Q: What does DFT (PBE) give for SrLaReC₂ (Pnma)?
A: The mean atomic volume is 19.9 Å3/atom.

Q: What does r2SCAN meta-GGA give for ScMnSb₂ (P3̄m1)?
A: The mean atomic volume is 23.8 Å3/atom.

Task: estimate the r2SCAN meta-GGA result for Cr₂H(NH₂)₅ (P1).
Answer: mean atomic volume 8.7 Å3/atom

Task: estimate the HSEsol result for LiBaSb (Amm2).
Answer: mean atomic volume 30.5 Å3/atom
Experimentally, LiBaSb (P63/mmc) has a volume of 31.22 Å³/atom (293 K, diffraction).

Q: What does HSE06 hybrid DFT give for Na₆HfO₅ (I4mm)?
A: The mean atomic volume is 13.2 Å3/atom.

Task: estimate the r2SCAN meta-GGA result for Sr₂ScIrO₆ double perovskite.
Answer: mean atomic volume 12.7 Å3/atom

Q: What does r2SCAN+D3 give for NCl₅ (nitrogen pentachloride) (R3m)?
A: The mean atomic volume is 25.5 Å3/atom.

Q: What does r2SCAN+rVV10 give for PdGeS₃ (C2/m)?
A: The mean atomic volume is 21.4 Å3/atom.

Q: What does r2SCAN meta-GGA give for NbS (niobium monosulfide) (Pnma) (treated as non-magnetic)?
A: The mean atomic volume is 16.0 Å3/atom.
Experiment gives NbS (P-6m2) a volume of 15.55 Å³/atom (diffraction).

Q: What does r2SCAN meta-GGA give for CaTiSi₂O₆ (C2/c)?
A: The mean atomic volume is 11.4 Å3/atom.

Q: What does r2SCAN+U give for TlNbF₆ (Fm3̄m)?
A: The mean atomic volume is 26.1 Å3/atom.

Task: estimate the r2SCAN meta-GGA result for Rb₂KRhF₆ (Fm3̄m).
Answer: mean atomic volume 17.6 Å3/atom
When it is measured, the volume is 17.48 Å³/atom (diffraction).

Task: estimate the r2SCAN+U result for Cs₂RbCeI₆ (I4/m).
Answer: mean atomic volume 54.3 Å3/atom

Task: estimate the PBE0 result for Ba₄Mg₃(CO₃)₆(C₂O₄) (P1̄).
Answer: mean atomic volume 12.6 Å3/atom

Task: estimate the r2SCAN+rVV10 result for GdTiSi (P4/nmm).
Answer: mean atomic volume 20.8 Å3/atom

Q: What does r2SCAN meta-GGA give for LuTaC₂ (R3̄m)?
A: The mean atomic volume is 12.4 Å3/atom.

Q: What does r2SCAN meta-GGA give for K₂AgCuF₆ (P4/mmm)?
A: The mean atomic volume is 14.8 Å3/atom.

Task: estimate the HSE06 hybrid DFT result for SrLa2H8 (Immm).
Answer: mean atomic volume 12.2 Å3/atom

Task: estimate the DFT (PBE) result for Ta₂IrB₂ (P4/mbm).
Answer: mean atomic volume 12.1 Å3/atom

Task: estimate the r2SCAN+rVV10 result for Sm₃TiBi₅ (P6₃/mcm).
Answer: mean atomic volume 27.7 Å3/atom

Q: What does r2SCAN+U give for TiOF₂ (titanium oxyfluoride) (Amm2)?
A: The mean atomic volume is 15.2 Å3/atom.

Q: What does HSE06 hybrid DFT give for ordered Rb₀.₅K₀.₅CuF₃ (P4/m)?
A: The mean atomic volume is 14.4 Å3/atom.

Task: estimate the r2SCAN meta-GGA result for LiAgO₂ (P4₂/mmc).
Answer: mean atomic volume 11.5 Å3/atom

Q: What does r2SCAN+U give for ZnFe₃O₂(PO₄)₂ (P2₁/c)?
A: The mean atomic volume is 11.1 Å3/atom.

Task: estimate the DFT (PBE) result for CsAuO₂ (Pnma).
Answer: mean atomic volume 26.5 Å3/atom

Q: What does r2SCAN meta-GGA give for KCuF₄ (P2₁/c)?
A: The mean atomic volume is 13.6 Å3/atom.

Task: estimate the PBE+U result for FeVMoO7 (P-1).
Answer: mean atomic volume 15.0 Å3/atom
Measurements on it find a volume of 14.30 Å³/atom (153 K, diffraction).

Task: estimate the r2SCAN+U result for Pb2Fe2O5 (P4mm).
Answer: mean atomic volume 14.3 Å3/atom

Task: estimate the rev-vdW-DF2 result for ZnGeAs₂ (zinc germanium arsenide) (P4̄m2).
Answer: mean atomic volume 23.0 Å3/atom
In the lab, ZnGeAs2 (I-42d) shows a volume of 22.40 Å³/atom (diffraction).

Q: What does DFT (PBE) give for γ′-trinickel aluminide (Pm3̄m)?
A: The mean atomic volume is 11.3 Å3/atom.

Task: estimate the r2SCAN+rVV10 result for LuOI (lutetium oxyiodide) (Amm2).
Answer: mean atomic volume 23.8 Å3/atom
Experimentally, LuOI (P4/nmm) has a volume of 22.80 Å³/atom (293 K, diffraction).

Q: What does r2SCAN meta-GGA give for InOsO4 (P21/c)?
A: The mean atomic volume is 11.8 Å3/atom.